Computed values

| crystal | symmetry | case | functional | remark | result | experimental value |
|---|---|---|---|---|---|---|
| Sn4Ge2HfSiO16 | Fmmm, orthorhombic | - | HSE06@PBE | - | computed largest E_g near the Fermi energy 2.813 eV; computed occupied-unoccupied gap 2.813 eV | - |
| InGa3Se3S | P3m1, trigonal | - | PBE+D3(BJ) | - | unit cell dimension a 3.787 Å; c-axis length 15.97 Å | - |
| Al2InGaN2As2 | Cmm2, orthorhombic | - | r2SCAN+rVV10 | - | DOS within ~0.4 eV of E_F 0.218 states/eV per atom | - |
| Sn2Pt2S2SbSe5 | P3m1, trigonal | middle dopant pair | optB86b-vdW | - | DOS within ~0.4 eV of E_F 0.332 states/eV per atom | - |
| Sc4Au4SnGe3 | P-43m, cubic | - | PET-OMat-S (machine-learned potential) | - | bulk modulus B_0 91 GPa | - |
| Pb2ZrTiO6 | Pmm2, orthorhombic | antimony atom occupying a lead lattice site, sublattice concentration 1/8 | HSEsol | doubtful: the moment doesn't fit the electron count, so bands are partly filled on this k-mesh | computed largest E_g near the Fermi energy 3.071 eV; computed occupied-unoccupied gap 0.000 eV; net spin magnetization integrated over the cell 0.750 μB; maximum local spin moment 0.177 μB | - |
| Fe4Mn2CoPt | P4/mmm, tetragonal | - | optB88-vdW | doubtful: it includes the strain energy of another functional's geometry | formation energy referenced to the P4/mmm phases of Fe4Co3Pt and Fe4Mn3Pt 18.76 meV/atom | - |
| TiSiC2 | P3m1, trigonal | neutral titanium monovacancy (site 3 of 3), 36-atom supercell, referenced to the pure elements | MACE-MPA-0 (machine-learned potential) | - | defect formation energy 5.87 eV | - |
| wurtzite CdTe(11-20) surface | P63mc, hexagonal | 6.9 Å slab | LDA | doubtful: it includes the strain energy of another functional's geometry | surface energy σ 0.33 J m-2 | - |
| fcc Co(111) surface | - | 15.9 Å slab | PET-OMat-S (machine-learned potential) | - | surface energy σ 2.06 J m-2 | Co (Fm-3m): mean surface energy 1.95 J/m² (solid at melting point) |
| Hf2ZrWO8 | P-4m2, tetragonal | - | PBEsol | - | volumetric mass density 9.915 g/cm3; average nearest-neighbor distance 2.078 Å; unit cell dimension a 3.559 Å; c-axis length 10.05 Å; average distance from Hf to its 8 nearest neighbors 2.196 Å; average distance from Zr to its 8 nearest neighbors 2.203 Å | - |
| TiO2(B) | C2/m | - | LDA | - | unit cell dimension a 12.08 Å; lattice constant b 3.704 Å; c-axis length 6.477 Å; volumetric mass density 3.828 g/cm3; average nearest-neighbor distance 1.839 Å; interaxial angle β in the conventional cell 107.0 ° | a = 12.179, b = 3.741, c = 6.525 Å (powder, diffraction, on the paper's own axes), density 3.73 g/cm³ (TiO2(B), monoclinic) |
| YMnSi | P4/nmm, tetragonal | - | PET-OMat-S (machine-learned potential) | - | average volume per atom 18.4 Å³ per atom | - |
| CsCNS(100) surface | Pnma, orthorhombic | 7.9 Å slab | PBEsol | - | surface energy σ 0.11 J m-2 | - |
| Ta2ZnS4 | P-3m1, trigonal | - | r2SCAN+rVV10 | doubtful | DOS within ~0.2 eV of E_F 0.117 states/eV per atom | - |
| YGaAlN3(100) surface | P21, monoclinic | 10.2 Å slab | PBE | - | ionization energy 3.77 eV | - |
| TaSiC2 | P3m1, trigonal | gallium atom occupying a silicon lattice site (site 2 of 3), sublattice concentration 1/12 | PET-MAD-S 1.6 (machine-learned potential) | - | substitution energy 0.97 eV | - |
| GaAl2P3(010) surface | Imm2, orthorhombic | 5.8 Å slab | PBE0@PBE | - | computed energy gap 1.88 eV | - |
| Nb2CN(11-20) surface | R-3m, rhombohedral | 7.8 Å slab | MACE-MPA-0 (machine-learned potential) | - | surface energy σ 2.13 J m-2 | - |
| ilmenite-type LiNbO3 | R-3 | Na substituting for Li, 1 in 8 | MACE-MPA-0 (machine-learned potential) | - | substitution energy 0.32 eV | - |
| Ti4Nb3Al9 | P4/mmm, tetragonal | hafnium atom occupying a titanium lattice site (site 2 of 3), sublattice concentration 1/8 | PBEsol | - | unit cell dimension a 5.623 Å; c-axis length 8.153 Å; ⟨d_NN⟩ (dopant site, 12-fold coordination) 2.877 Å; relative change in volume per atom 1.011 % | - |
| Ag3Cr3SeS2Te3 | Cm | - | PBEsol | - | magnetic moment per atom 0.76 μB/atom | - |
| CuAl2-type AgIn2(101) surface | - | 8.9 Å slab | r2SCAN | - | vacuum work function 4.06 eV | - |
| ordered Zr0.2Ti0.8N(001) surface | Immm, orthorhombic | 15.2 Å slab | optB88-vdW | - | vacuum work function 3.37 eV | - |